First-principles data

1. GaCsBr₆ [#1]: DFT (PBEsol) (remark: doubtful) conduction-band effective mass 1.84 mₑ
2. CdMnTe2 [Cm], +1% biaxial strain in the (001) plane: DFT (PBEsol) conduction-band effective mass 1.22 mₑ
3. MgWN2 [P63/mmc]: r2SCAN meta-GGA (remark: doubtful: two programs disagree under PBEsol) conduction-band effective mass 0.48 mₑ
4. In₂SrO₄ [#12], on the lattice of SrBi2O4: rev-vdW-DF2 conduction-band effective mass 0.25 mₑ
5. Ba2CrNbO6 [Fm-3m], -0.8% uniaxial strain along [111]: r2SCAN+rVV10 (remark: not the ground state) conduction-band effective mass 0.64 mₑ
6. C₁₈H₁₂N₄ [#2], at 1.5 GPa: r2SCAN+D3(BJ) conduction-band effective mass 0.87 mₑ
7. Sr2AgO2Cl [R-3m]: r2SCAN meta-GGA conduction-band effective mass 0.68 mₑ
8. HfBaAsPO₈ [#8], +2.4% biaxial strain in the (100) plane, other dimensions held: DFT (PBEsol) (remark: doubtful) conduction-band effective mass 0.73 mₑ
9. KRb5Cu2Br4 [C2/m], on the lattice of KRb5Au2Br4: r2SCAN+SOC (remark: doubtful) conduction-band effective mass 0.77 mₑ
10. LiYRhSb [F-43m]: r2SCAN meta-GGA conduction-band effective mass 0.37 mₑ
11. Ga₄HgAs₄S [#160], -1.2% biaxial strain in the (10-10) plane: r2SCAN meta-GGA conduction-band effective mass 0.06 mₑ
12. As2SSe2 [R-3m]: TM conduction-band effective mass 0.15 mₑ
13. HfBi₂CaO₆ [#146]: TASK conduction-band effective mass 0.89 mₑ
14. CsO₂Cl [#63], -3% biaxial strain in the (100) plane: mTASK conduction-band effective mass 1.05 mₑ
15. Zn₃Mg₃Se₄Te₂ [#156]: HSE06 hybrid DFT conduction-band effective mass 0.16 mₑ
16. ordered Cs₂Cd₀.₅Zn₀.₅Sn [#12]: SG4 conduction-band effective mass 0.51 mₑ
17. NbTiLaO₆ [#163]: HSE06 hybrid DFT (remark: doubtful) conduction-band effective mass 2.48 mₑ
18. Zr₃Ca₄O₁₀ [#139], at 4 GPa: DFT (PBEsol) conduction-band effective mass 0.51 mₑ
19. SnCdAu₂S₄ [#31]: r2SCAN meta-GGA conduction-band effective mass 0.45 mₑ
20. Na2TlInBr4 [Imma]: SCAN conduction-band effective mass 0.53 mₑ
21. C22H12S2 [P21]: SCC-DFTB+LJ (tight binding) conduction-band effective mass 7.42 mₑ
22. BSe [#166], at 3 GPa: TASK conduction-band effective mass 0.34 mₑ
23. C5FeO5 [C2/c], at 2 GPa: SOGGA conduction-band effective mass 3.91 mₑ
24. cubic TiSrO₃ [#221], +4.5% shear strain between [001] and [110]: OFR2 conduction-band effective mass 0.56 mₑ; vs experimental value: TiSrO3 (Pm-3m): electron mass = 1.5 mₑ (a cyclotron mass, at a low temperature, by quantum oscillations, on electron-doped single crystals)
25. SnOsTaLi [#216]: DFT-LDA conduction-band effective mass 0.41 mₑ
26. NiPdCs₂H₆ [#164]: TPSS (remark: doubtful: the gap is so narrow that the bands may be inverted) conduction-band effective mass 0.30 mₑ
27. SO₃ [#14], +6.75% shear strain between [001] and [010]: r2SCAN+D4 conduction-band effective mass 0.79 mₑ
28. C₃H₆N₁₀O₃ [#1], at 2 GPa: r2SCAN+D3(BJ) (remark: doubtful) conduction-band effective mass 5.00 mₑ
29. Ba2Bi2O7 [C2/m], -3.6% biaxial strain in the (010) plane, other dimensions held: DFT (PBEsol) conduction-band effective mass 0.57 mₑ
30. Ga₃Al₃S₆TeSe₂ [#8], +3% biaxial strain in the (001) plane: r2SCAN meta-GGA conduction-band effective mass 0.29 mₑ
31. C₂As₂F₁₂N₂Te₄ [#14], at 2 GPa: BEEF-vdW (remark: doubtful) conduction-band effective mass 2.14 mₑ
32. rock-salt BaO, +3% shear strain between [001] and [110]: HSE06 hybrid DFT (remark: doubtful) conduction-band effective mass 0.49 mₑ; vs experimental value: unstrained BaO (phase not stated): electron mass = 0.86 m_e (500 to 700 K, polaron, Hall mobility)